formula & symmetry & case & theory & remark & result & experimental value \\
\hline
α-gallium nitride & - & - & GW (G0W0@PBE) & - & calculated E$_g$^dir 2.910 eV & band gap = 3.39 eV (2H, direct) \\
cubic perovskite sodium magnesium fluoride & - & - & HSE06@PBE & - & calculated band gap 8.29 eV & - \\
TaSbO5 & Pm & -3% biaxial strain in the (001) plane & SevenNet-l3i5 (machine-learned potential) & - & V/N 13.5 Å³/atom & - \\
rock-salt CrN & Fm-3m & - & BLYP & not the ground state & magnetic moment 1.32 Bohr magnetons per atom & - \\
CdO (cadmium oxide) & #136 & - & PBE+D3(BJ) & - & bulk elastic modulus 82 GPa & CdO (monteponite, Fm-3m): bulk modulus = 148 GPa (isothermal) \\
M'-lutetium tantalate & - & uniaxial strain ∥ [010]: -1% & DFT-PBEsol & - & V/N 11.7 Å³/atom & unstrained LuTaO4 (P2/c): volume = 11.92 Å³/atom (diffraction) \\
In$_2$Pt$_8$Se & #123 & - & DFT-r2SCAN & - & electronic DOS in a window of about ±0.4 eV centered on the Fermi energy 0.391 states/eV per atom & - \\
AlGa$_2$N$_3$ & #119 & - & DFT-PBEsol & without LO-TO splitting & highest optical phonon frequency at Γ 733 cm^-1 & - \\
GaMg$_6$LiO$_8$ & #123 & - & DFT-PBE & - & V/N 9.5 Å³/atom & - \\
Ti$_2$GeO$_6$ & #21 & - & DFT-PBE & doubtful & electron effective mass 1.58 m0 & - \\
HfSnSi$_2$O$_8$ & #44 & lattice parameters set to SnGeSi$_2$O$_8$ values & DFT-PBEsol & - & calculated band gap 3.57 eV & - \\
Sn$_2$CuAuNi$_4$ & #166 & - & PET-OMat-S (machine-learned potential) & - & V/N 14.1 Å³/atom & - \\
MoCr3O8 & P2/m & - & PET-OMat-S (machine-learned potential) & - & V/N 10.5 Å³/atom & - \\
NiPtSi$_2$ & #26 & uniaxial strain ∥ [010]: -2% & WC & - & total DOS at the Fermi energy 0.227 states/eV per atom & - \\
4H-zinc sulphide & - & initial symmetry P63mc, configuration 2 & rev-vdW-DF2 & doubtful: it includes the strain energy of another functional's geometry & ΔE relative to P63mc (form 1) 1.15 meV per atom & - \\
TiV2NbSi4 & Pmm2 & - & DFT-PBEsol & - & formation energy -0.44 eV/atom & - \\
MgAuSn & F-43m & on the lattice of MgCuSn & DFT-PBEsol & - & electronic DOS in a window of about ±0.2 eV centered on the Fermi energy 0.307 states/eV per atom; Fermi-surface average of v$_F$ 10.91 10⁵ m/s; G$_{VRH}$ 35.44 GPa; Hill-averaged Young's modulus 98.19 GPa; elastic stiffness constant C$_{11}$ 183.1 GPa; elastic stiffness constant C$_{12}$ 122.7 GPa & - \\
Sn$_2$ZrHfSe$_8$ & - & 2D form & DFT-HSE06 & - & calculated band gap 1.32 eV & - \\
NiRu$_2$Ge$_2$Si & #156 & - & DFT-PBEsol & - & density 9.290 g/cc; mean distance to the closest neighbouring atom 2.497 Å; unit cell dimension a 4.163 Å; c-axis length 5.171 Å; Ru-site bond length averaged over the 14 nearest neighbours 2.736 Å & - \\
SnCd$_2$MgO$_4$ & #38 & uniaxial strain ∥ [010]: -1% & HSE06@PBE & - & calculated E$_g$^dir 1.125 eV & - \\
YScMgO$_4$ & #39 & - & DFT-PBE & - & distance from oxygen to the furthest atom in its first coordination sphere 2.232 Å & - \\
Pt$_2$Sn$_2$S$_7$Se & #8 & - & SevenNet-l3i5+D3(BJ) (machine-learned potential) & - & V/N 20.5 Å³/atom & - \\
LiInO$_2$ (lithium indium oxide) & #187 & - & MACE-MPA-0 (machine-learned potential) & - & V/N 12.8 Å³/atom & - \\
Pd$_4$Co$_2$Ge$_2$Si & #6 & lattice parameters set to Pt$_2$Pd$_4$Ge$_2$Si values & DFT-PBE & - & electronic DOS in a window of about ±0.2 eV centered on the Fermi energy 0.663 states/eV per atom; spin polarization around the Fermi energy -57.35 %; largest atomic spin magnetic moment 1.300 μ_B & - \\